Calculated properties

When Cr$_{4}$Al$_{3}$ in I4/mmm, #139 ((001) biaxial strain, ε = -0.8%) is calculated with DFT (r2SCAN) (remark: doubtful), the calculated band gap is 0.00 eV.
When Ba$_{3}$GeAlSn$_{2}$ in Imm2, #44 (-4.5% strain along the [100] axis, no transverse cell relaxation) is calculated with HISS, the calculated band gap is 0.00 eV.
We ran hybrid DFT (HSE06) on Ni7Zn3 in C2/m (spins ferromagnetic) and found that its calculated band gap is 0.00 eV.
When W$_{2}$TaSe$_{6}$ in Cm, #8 is calculated with optB88-vdW, the calculated band gap is 0.00 eV.
When As$_{3}$SeS$_{2}$Cl$_{3}$ in P1, #1 (P1 ordered phase, 33% dissimilar pairs) is calculated with HSE06+D3(BJ), the calculated band gap is 0.37 eV.
When SnBr$_{2}$ in Pnma, #62 (+3% strain along the [001] axis, no transverse cell relaxation) is calculated with hybrid DFT (HSE06), the calculated band gap is 3.18 eV. Experiment gives unstrained SnBr2 (Pnma) a band gap of 3.4 eV (powder, 300 K, diffuse reflectance).
When SnZrSSe3 in P21/m is calculated with HSE06+D3, the calculated band gap is 1.29 eV.
We ran evGW@r²SCAN on Sr$_{3}$MoO$_{6}$ in C2/m, #12 (at 5 GPa) and found that its calculated band gap is 4.60 eV.
We ran hybrid DFT (HSE06) on Zn$_{3}$Hg$_{2}$S$_{4}$Te in Imm2, #44 ((001) biaxial strain, ε = +0.8%) and found that its calculated band gap is 0.72 eV.
We ran LAK on Pb$_{3}$SnSe$_{4}$ in C2/m, #12 (at 2 GPa) and found that its calculated band gap is 0.49 eV.
We ran r²SCAN+SOC on VO2 in Pbcn and found that its calculated band gap is 0.00 eV. Experimentally, VO2 (phase not stated) has a band gap of 0.67 eV (semiconducting state, below transition).
When MgGa2SnO6 in R3 is calculated with HLE17, the calculated band gap is 3.14 eV.
When CoNi$_{3}$ in I4/mmm, #139 is calculated with DFT (r2SCAN), the calculated band gap is 0.00 eV.
When Ti2NbCo8Al in Fmmm (+1% biaxial strain in the (001) plane) is calculated with DFT (r2SCAN), the calculated band gap is 0.00 eV.
When CdHgOTe in P$\bar{4}$, #81 is calculated with hybrid DFT (HSE06), the calculated band gap is 0.00 eV.
When Yb$_{2}$AgAuIn$_{4}$ in Amm2, #38 is calculated with hybrid DFT (HSE06), the calculated band gap is 0.00 eV.